First-principles data

When a random alloy of Co2Fe0.75Ta0.25Ga in Fm-3m is calculated with DFT (r2SCAN), the mean atomic volume is 11.8 Å³ per atom. We ran r²SCAN+rVV10 on a statistically disordered mixed crystal of Cd0.114Mg0.886Se in #216 and found that its mean atomic volume is 26.3 Å³ per atom. We ran DFT (r2SCAN) on tetragonal erbium(III) phosphate and found that its mean atomic volume is 11.6 Å³ per atom. As measured, it has a volume of 11.73 Å³/atom (diffraction). We ran DFT (r2SCAN) on a statistically disordered mixed crystal of Ga0.745Al0.255As in #216 and found that its mean atomic volume is 22.8 Å³ per atom. We ran DFT (r2SCAN) on GdRu2SiC in Cmcm and found that its mean atomic volume is 15.1 Å³ per atom. As measured, it has a volume of 15.17 Å³/atom (293 K, diffraction). We ran DFT (r2SCAN) on a statistically disordered mixed crystal of CuIn0.625B0.375Se2 in #122 and found that its mean atomic volume is 21.5 Å³ per atom. When Mn3WO6 in #148 is calculated with r²SCAN+U, the mean atomic volume is 11.9 Å³ per atom. When Mn3WO6 (R-3) is measured, the volume is 11.96 Å³/atom (diffraction). When Sr2PtAl in #160 is calculated with r²SCAN+rVV10, the mean atomic volume is 33.5 Å³ per atom. When a random alloy of Ni2Si0.125Ge0.875O4 in Fd-3m is calculated with r²SCAN+U, the mean atomic volume is 9.9 Å³ per atom. When a statistically disordered mixed crystal of Pb0.233Y0.767Te in #225 is calculated with r²SCAN+rVV10 (remark: The cell didn't keep the structure that is given, since its atoms moved up to 2.3 Å from their sites, the atoms of one kind of site moved 0.50 Å together and it was strained by 5%, so its values are those of a distorted form), the mean atomic volume is 31.8 Å³ per atom. We ran DFT (r2SCAN) on a random alloy of La0.5Sr0.5Pd2Ge2 in I4/mmm and found that its mean atomic volume is 19.7 Å³ per atom. When CsHg2F7 in #65 is calculated with r²SCAN+rVV10, the mean atomic volume is 17.9 Å³ per atom.